Calculated properties

formula	symmetry	case	method	remark	result	lab value
zinc blende AlP	No. 216	under uniaxial strain of +2.4% in the [110] direction	DFT (r2SCAN)	-	cell volume per atom 20.8 A^3/atom	-
V₃TaO₈	No. 65	-1.6% isotropic strain within the (100) plane	DFT (PBEsol)	-	longest Ta–neighbour distance in the first coordination sphere 1.997 Å; strain perpendicular to the (100) plane 0.583 %	-
Hg5Se4Te	I-4m2	-1% uniaxial strain along [001]	DFT (PBEsol)	-	strain energy 0.184 meV/atom; stress along the uniaxial loading direction (positive for tension) -0.188 GPa	-
NbCs₃O₈	No. 121	-	SevenNet-l3i5 (machine-learned potential)	-	lowest zone-center optical phonon frequency (negative if imaginary) 33.47 cm-1	-
GeSe	-	sheet, +1.5% in-plane biaxial strain	hybrid DFT (HSE06)	-	E_vac − E_VBM 4.73 eV	-
GeSi₃O₈	No. 47	[001] axis strained by -1.5%, remaining dimensions unchanged	SCAN	-	effective mass of electrons 0.44 m_e	-
AlGa₂InP₄	No. 115	under uniaxial strain of +1.5% in the [001] direction	GW (G0W0 from PBEsol)	-	computed min. direct gap 2.008 eV	-
Ruddlesden-Popper ZrSr₂O₄	-	+2.4% isotropic strain within the (001) plane	HSE06@PBE	-	computed energy band gap 4.90 eV	-
α-quartz SiO₂	No. 154	-1.2% isotropic strain within the (10-10) plane	PET-MAD-S 1.6 (machine-learned potential)	-	cell volume per atom 12.4 A^3/atom	unstrained SiO2 (P3221): volume 12.55 Å³/atom (diffraction)
Ga₅InP₆	No. 156	-	PET-OMAD-S (machine-learned potential)	without LO-TO splitting	highest optical phonon frequency at Γ 374 cm-1	-
TaTi3Zn2Si2	Cmcm	-	DFT (r2SCAN)	doubtful: it includes the strain energy of another functional's geometry	ΔE relative to the Fmm2 configuration -18.84 meV/atom	-
In₃P₂As	No. 119	-	vdW-DF2	-	ΔHf -0.22 eV atom⁻¹	-
TiCr₃Si₄	No. 146	-	MACE-MPA-0 (machine-learned potential)	-	ΔHf -0.38 eV atom⁻¹	-
Cu₇AuO₄	No. 10	-	DFT (PBEsol)	-	computed min. direct gap 0.417 eV	-
MgZnHf2O6	R3	-	DFT (PBEsol)	-	cell volume per atom 11.3 A^3/atom	-
NiLiO₂	No. 123	using the LiTiO₂ cell parameters	LAK	doubtful	net spin moment 0.41 μB/atom	-
ZnHg₂Cd₂Te₅	No. 160	-	DFT (r2SCAN)	-	effective mass of electrons 0.04 m_e	-
AlGaIn₂O₆	No. 146	using the Sc₂GaAlO₆ cell parameters	hybrid DFT (HSE06)	-	computed min. direct gap 4.404 eV	-
SnGeHf2O8	Cmm2	-	DFT (PBEsol)	-	cell volume per atom 11.8 A^3/atom	-
27R-SiC	-	under uniaxial strain of +1.6% in the [11-20] direction	GFN1-xTB (tight binding)	-	hole eff. mass (directional harmonic avg.) 0.861 m_e	unstrained SiC (α, P63mc): hole mass 1 m_e (weighted average)
AlGa₃In₂N₆	No. 8	-	PET-OMat-S (machine-learned potential)	-	cell volume per atom 12.9 A^3/atom	-
VFeOF₅	No. 144	-	PBE+U	-	largest atomic spin magnetic moment 4.420 μ_B	-
CuCo₂	No. 139	-	DFT (LDA)	-	computed energy band gap 0.00 eV	-
P	-	sheet	PET-OMat-S (machine-learned potential)	-	average in-plane Young's modulus of the sheet 73.68 N/m	-